DFT results

Q: What does r2SCAN+D4 give for NdIr₂ (No. 227)?
A: The volume is 18.5 Å³ per atom.
As measured, it has a volume of 18.33 Å³/atom (diffraction).

Task: estimate the HSE06 result for AlB2-type ScB₂.
Answer: volume 10.0 Å³ per atom
When it is measured, the volume is 10.08 Å³/atom (diffraction).

Q: What does r2SCAN0 give for M'-type YTaO₄?
A: The volume is 12.1 Å³ per atom.
Experimentally, it has a volume of 12.21 Å³/atom (diffraction).

Q: What does SCAN give for SrO₂ (No. 139)?
A: The volume is 13.8 Å³ per atom.
Experiment gives it a volume of 13.76 Å³/atom (diffraction).

Q: What does B3LYP give for MgCr₂O₄ (No. 227)?
A: The volume is 10.5 Å³ per atom.
Measurements on MgCr2O4 (Fd-3m) find a volume of 10.33 Å³/atom (diffraction).

Q: What does revPBE+D3 give for YCd₄O(BO₃)₃ (No. 8)?
A: The volume is 12.1 Å³ per atom.
In experiments on it, the volume is 11.94 Å³/atom (293 K, diffraction).

Q: What does r2SCAN+D4 give for L12 ScAl₃ (No. 221)?
A: The volume is 16.9 Å³ per atom.

Task: estimate the PBEsol result for wurtzite AlN.
Answer: volume 10.5 Å³ per atom
When it is measured, the volume is 10.43 Å³/atom (diffraction).

Task: estimate the PBE result for ZnBr₂ (No. 142) (remark: it relaxed far from the starting structure).
Answer: volume 36.5 Å³ per atom
Experiment gives it a volume of 29.42 Å³/atom (diffraction).

Q: What does revPBE+D3 give for cubic LuH₂?
A: The volume is 10.1 Å³ per atom.
Experimentally, it has a volume of 10.62 Å³/atom (diffraction).

Task: estimate the AM05 result for Mo₂C (No. 60).
Answer: volume 12.1 Å³ per atom

Q: What does HSE06+D3 give for ε-Cu3Sn (Cmcm)?
A: The volume is 13.4 Å³ per atom.
Experiment gives it a volume of 14.27 Å³/atom (293 K, diffraction).

Task: estimate the HSEsol result for marcasite-type RuP₂ (No. 58).
Answer: volume 14.0 Å³ per atom
Measurements on RuP2 (Pnnm) find a volume of 14.42 Å³/atom (diffraction).

Task: estimate the PBE+U result for triclinic Ag₂Mo₂O₇ (remark: it relaxed far from the starting structure).
Answer: volume 14.6 Å³ per atom
Experimentally, it has a volume of 13.36 Å³/atom (diffraction).

Q: What does BEEF-vdW give for Dy₄GaSbS₉ (No. 41)?
A: The volume is 22.5 Å³ per atom.
When it is measured, the volume is 21.73 Å³/atom (293 K, diffraction).

Q: What does PBE give for ZrSeS (No. 156)?
A: The volume is 27.7 Å³ per atom.